Simulation summary

[DD-RSH-CAM] Be2H4BNO3F2 (R3, No. 146), Ge_B, 1 out of 4 (remark: doubtful): calculated widest DOS gap near the Fermi level EF = 5.640 eV [measured: undoped Be2H4BNO3F2 (R32): optical gap 8.12 eV (UV absorption edge)]
[DFT-r2SCAN] HfTiSe4 (P2/m, No. 10), Sb_Ti, 1 out of 4: electronic DOS in a window of about ±0.4 eV centered on the Fermi energy = 0.233 states/eV per atom
[DFT-PBEsol] TaMo3Ge7Si (Pm, No. 6), W_Mo (next to 9 Ge), 1 out of 6: electronic DOS in a window of about ±0.4 eV centered on the Fermi energy = 0.232 states/eV per atom
[PET-OMAD-S (machine-learned potential)] KNa2VSe4 (I-42m) (remark: without LO-TO splitting): ω_max(Γ) = 369 cm-1
[DFT-PBEsol] Rb4Cd2PbSn (Amm2, No. 38): heat of formation = -0.17 eV/atom
[DFT-HSE06] BaMgLa2O5 (Immm, No. 71), V_Ba[0], calculated in a cell of 45 atoms: calculated widest DOS gap near the Fermi level EF = 3.938 eV, total magnetization of the cell = 2 μ_B, highest spin magnetic moment among all atomic sites = 0.160 μ_B
[PET-OMat-S (machine-learned potential)] Ti2VSi2Ge (Cmmm) (remark: without LO-TO splitting): ω_max(Γ) = 383 cm-1
[DFT (LDA)] LiTlSe2(110) (I-42d, No. 122), t_film = 6.3 Å (remark: doubtful: it includes the strain energy of another functional's geometry): surface energy σ = 0.50 J/m^2
[r²SCAN+D3(BJ)+SOC] ZrRhAs(010) (Pnma, No. 62), t_film = 7.8 Å: work function Φ = 4.22 eV
[DFT-HSE06] Cu2ZnSiSe2Te2 (C2, No. 5), Sb_Te, 1 out of 12 (remark: doubtful: it includes the strain energy of another functional's geometry): energy of substitution = 1.48 eV
[DFT-r2SCAN] Mg14CuBi (P-6m2): lattice constant a = 6.310 angstrom, cell parameter along the c axis = 10.19 angstrom
[PBEsol+DMFT] BaFeN3 (P-1, No. 2): largest persistent d-electron local moment in the paramagnet = 0.555 μ_B, instantaneous d-shell moment (maximum over sites) = 1.861 μ_B
[DFT-r2SCAN] AgIn2BiTe2 (I-4m2, No. 119): Hill shear modulus = 14.74 GPa, Young's modulus (Voigt–Reuss–Hill average) = 39.30 GPa, elastic constant C11 = 63.99 GPa, elastic constant C12 = 21.33 GPa, elastic constant C13 = 32.88 GPa, elastic constant C33 = 50.93 GPa
[PET-OMat-S (machine-learned potential)] Ga2Al2P3As (P3m1, No. 156), V_Al[0] (next to 4 P), 32-atom supercell, referenced to the pure elements: E_f = 4.65 eV
[r²SCAN-L] MgHfTi2C (P4/mmm, No. 123), V_Hf[0], 30-atom supercell, referenced to the pure elements (remark: doubtful: it includes the strain energy of another functional's geometry): E_f = 3.46 eV
[DFT (LDA)] ZrPt2S2Se4 (Cm, No. 8), two-dimensional structure, thickness of 4 layers (remark: doubtful): VBM depth below vacuum = 5.78 eV